Q: What does r²SCAN give for Pb2Rh3S2 (#166)?
A: The computed energy gap is 0.00 eV.

Q: What does HSE06 give for wurtzite MgO?
A: The computed energy gap is 5.00 eV.
As measured, MgO (Fm-3m) has a band gap of 7.7 eV (approximate).

Task: estimate the HSE06@PBE result for ordered Cd0.25Zn0.75O (#6) (+2% uniaxial strain parallel to [010]).
Answer: computed energy gap 1.98 eV
As measured, Cd0.25Zn0.75O (alloy, P63mc) has a band gap of 2.46 eV (film, near-band-edge luminescence).

Task: estimate the r²SCAN result for MAX-phase GaTi2C (+5.4% shear deformation between [0001] and [11-20]).
Answer: computed energy gap 0.00 eV